According to PBE, the (101) surface of bct C [I4/mmm] (8.6 Å film, hydrogen-capped) has a calculated min. direct gap of 3.096 eV. Experiment gives bulk C (diamond, Fd-3m) a smallest direct gap of 7.3 eV.
According to PBE, a 2D sheet of InCr2FeO4Cl4 (remark: not the ground state; doubtful) has a work function of 6.01 eV.
According to PBE, neutral interstitial Te in Ge2STe [Cm] (periodic cell with 36 atoms) has a calculated occupied-unoccupied gap of 0.000 eV.
At the PBE+D3(BJ) level, a (100) film of BiAs (about 11 Å thick, with P for the outermost As) shows a work function of 4.40 eV.
At the PBE level, MgSiN2 [P3m1] shows an atomic volume of 11.1 Å^3/atom.
At the PBE level, the (10-10) face of TaMoN2 [P-3m1] (thickness t = 9.9 Å) shows a work function of 4.23 eV.
At the HSE06@PBE level, the (010) surface of In3AlP4 [Cm] (10.3 Å film) shows a calculated min. direct gap of 1.966 eV. When In3AlP4 (alloy, P63mc) is measured, the band gap is 2.05 eV (nanostructure, 300 K, cathodoluminescence).
At the PBE level, O substituting for N (site 3 of 4) in Ge3N4 [P31c] (1 in 16) (remark: doubtful) shows a substitution energy E_sub of -0.66 eV.
At the HSE06 level, Sn2S3Te [Ima2] shows a calculated occupied-unoccupied gap of 0.052 eV.
According to PBE+D3(BJ), Br substituting for Se (next to 3 Ga) in In3GaTe2Se2 [P3m1] (1 in 8) has a unit-cell edge length a of 4.142 Å, a lattice parameter c of 16.89 Å, an average distance from the dopant site to its 3 nearest neighbors of 2.776 Å and a change in cell volume per atom of 1.029 %.
According to SevenNet-l3i5 (machine-learned potential), a neutral Al vacancy (site 1 of 2) in ScGaAl2O6 [R3] (relative to the pure elements, supercell of 40 atoms) has a ΔEf of 10.98 eV.
According to SevenNet-0 (machine-learned potential), Fe substituting for W in NbWS2Te2 [P-6m2] (1 in 4) (remark: doubtful: it includes the strain energy of another functional's geometry) has a substitution energy E_sub of 0.63 eV.
According to PBEsol, C substituting for N (next to 1 Si) in ZnSiN2 [R3m] (under -1.2% of biaxial strain in the (0001) plane (on the ordered crystal's own axes), 12.5% C) (remark: doubtful) has a total magnetization of the cell of 0.312 Bohr magnetons and a largest local magnetic moment (spin contribution) of 0.080 Bohr magnetons.
According to PBEsol, a substitutional Sn impurity at the Ge site (7-fold site) in Pt5NiGe3Si [Amm2] (1-in-9 replacement) has a unit-cell edge length a of 7.430 Å, a unit cell dimension b of 3.455 Å, a lattice parameter c of 12.03 Å, an average distance from the dopant site to its 7 nearest neighbors of 2.653 Å and a change in cell volume per atom of 1.367 %.
At the optB88-vdW level, the (001) face of tetragonal beta-Bi2O3 (thickness t = 11.1 Å) shows a calculated bandgap of 1.82 eV. In experiments on bulk Bi2O3 (β, P-421c), the band gap is 2.58 eV (indirect).
At the r2SCAN+D4 level, the (101) face of LuBa2Cu3O6 [P4/mmm] (thickness t = 10.9 Å) shows an electronic density of states near the Fermi level (within about 0.2 eV) of 0.320 states/eV per atom.
At the WC level, the (0001) face of Y2O3 [R-3c] (thickness t = 7.5 Å) shows an ionization energy of 4.14 eV.
At the r2SCAN level, a substitutional Si impurity at the P site in SrCuP [P6_3/mmc] (1-in-8 replacement) shows a unit-cell edge length a of 4.102 Å, a lattice parameter c of 8.630 Å, an average distance from the dopant site to its 3 nearest neighbors of 2.371 Å and a change in cell volume per atom of 1.153 %.
At the PBE+D3(BJ) level, a neutral Mo vacancy (site 2 of 6) in Li2Mo6P3Cl3 [Pm] (relative to the pure elements, supercell of 28 atoms) shows a ΔEf of 0.98 eV.
According to PET-MAD-S 1.6 (machine-learned potential), InGa2Al3P6 [Cm] has a compression modulus of 77 GPa.
According to PBE, the (101) face of CoSn2 [I4/mcm] (thickness t = 6.1 Å) (remark: doubtful: it includes the strain energy of another functional's geometry) has a surface energy per unit area of 0.61 J/m^2.
At the rev-vdW-DF2 level, YAl2 [Fd-3m] (remark: doubtful) shows an electronic density of states near the Fermi level (within about 0.4 eV) of 0.498 states/eV per atom.
According to PBEsol, the (010) face of brookite TiO2 (thickness t = 13.8 Å) has a mean nearest-neighbor separation of 1.865 Å, a distance between the top and bottom atomic planes of the slab of 13.38 Å and a shortest interatomic distance of 1.783 Å.
According to PBEsol, a substitutional Sb impurity at the Ti site in SrCaTi2O6 [I-42m] (1-in-8 replacement) has a unit-cell edge length a of 5.437 Å, a lattice parameter c of 7.854 Å, an average distance from the dopant site to its 6 nearest neighbors of 1.971 Å and a change in cell volume per atom of 1.421 %.
At the MACE-MPA-0 (machine-learned potential) level, a neutral Al vacancy (next to 6 Al, 3 Co, 1 Ni and 4 Ru) in Ru3CoNi2Al6 [P-3m1] (relative to the pure elements, supercell of 36 atoms) shows a ΔEf of 3.37 eV.
At the EAM (force field) level, the (0001) face of hcp Cu [P6_3/mmc] (thickness t = 4.2 Å) shows a surface energy per unit area of 1.22 J/m^2. Experimentally, Cu (Fm-3m) has a mean surface energy of 1.72 J/m² (at melting point).
According to PBE, the (0001) face of Ru (thickness t = 17.2 Å) has a calculated bandgap of 0.00 eV. As measured, bulk Ru (P63/mmc) has a band gap of 0 eV (a metal, no gap).
At the LDA level, In2GaAl2P5 [R3m] shows a directional harmonic mean hole mass ⟨1/mh*⟩⁻¹ of 0.223 m_0.
According to WC, the (010) surface of Sc3Al2N5 [Immm] (4.4 Å film) has an ionization energy of 3.70 eV.
According to PBEsol, the (111) surface of Ta [Im-3m] (7.6 Å film) has a work function of 3.83 eV. Experimentally, it has a work function of 4 eV (single crystal, (111) face, linear temperature fit extrapolated to 0 K, thermionic emission).
At the MACE-MPA-0 (machine-learned potential) level, ScGaIn2O6 [R3] shows a compression modulus of 164 GPa.
According to PBEsol, TaTi3O8 [Pmmm] has a ΔHf of -3.04 eV atom⁻¹.